First-principles data

Within DFT (r2SCAN), Rb5Fe2MnO6 (I-42d) is found to have a max. atomic spin moment ms of 4.170 μ_B.
Within DFT (PBEsol), rutile NiF2 (P42/mnm) (-0.8% uniaxial strain along [110]) is found to have a max. atomic spin moment ms of 1.614 μ_B, a total energy per atom referenced to zero strain of 0.462 meV per atom and a uniaxial stress σ (positive in tension) of -1.494 GPa. Measurements on unstrained NiF2 (tetragonal, P42/mnm) find an ordered moment of 2 μB (for Ni, 23 K).
Within DFT (r2SCAN), CaCr4O7 (C2/c) is found to have a max. atomic spin moment ms of 2.930 μ_B.
Within DFT (PBE), Li2MnCl4 (Cmmm) is found to have a max. atomic spin moment ms of 4.768 μ_B.
Within DFT (PBEsol), MnGaS2I (P2/m) is found to have a max. atomic spin moment ms of 3.913 μ_B.
NaNiF3 (Pnma) was studied in PBE+U, where its max. atomic spin moment ms equals 1.830 μ_B. Experimentally, it has an ordered moment of 2 μB (orthorhombic, for Ni, 4.2 K).
Y2MnO4 (Cmce) was studied in PBE+U, where its max. atomic spin moment ms equals 4.540 μ_B.
Cs2MoNaF6 (Fm-3m) (+1.2% biaxial strain in the (111) plane) was studied in HSE06@PBE, where its max. atomic spin moment ms equals 2.462 μ_B.
Ni (I4/mmm) was studied in DFT (PBE), where its max. atomic spin moment ms equals 0.150 μ_B and its maximum zone-centre vibrational frequency of the computational cell equals 288.1 1/cm. In the lab, Ni (Fm-3m) shows an ordered moment of 0.6 μB (for Ni, reduced to saturation at 0 K).
Na3B2V3O12 (P31m) was studied in PBE+U, where its max. atomic spin moment ms equals 0.000 μ_B.
Within DFT (LDA), Cs2MnTe2 (Ibam) (-4.5% [010] uniaxial strain) is found to have a max. atomic spin moment ms of 4.679 μ_B.
Within hybrid DFT (HSE06), MnTa2NbO8 (Imm2) (remark: not the ground state) is found to have a max. atomic spin moment ms of 4.015 μ_B.
Within DFT (PBE), ilmenite-type MnGeO3 (R-3) (-2% [0001] uniaxial strain) is found to have a max. atomic spin moment ms of 4.762 μ_B. In experiments on unstrained MnGeO3 (R-3), the ordered moment is 4.6 μB (for Mn, 4.2 K, time-of-flight neutron powder diffraction).
Cr5P4I4 (P3m1) (+3% isotropic strain within the (0001) plane) was studied in hybrid DFT (HSE06), where its max. atomic spin moment ms equals 3.060 μ_B.
beta-Mn2V2O7 (C2/m) (+3% biaxial strain in the (100) plane) was studied in SCAN, where its max. atomic spin moment ms equals 4.284 μ_B. Experimentally, unstrained Mn2V2O7 (alpha, triclinic, P-1) has an ordered moment of 5.19 μB (single crystal, for Mn, 4 K, single-crystal neutron diffraction refinement).
Ba2SrIrO6 (Fm-3m) (-1% [001] uniaxial strain) was studied in DFT (r2SCAN) (remark: not the ground state), where its max. atomic spin moment ms equals 1.650 μ_B.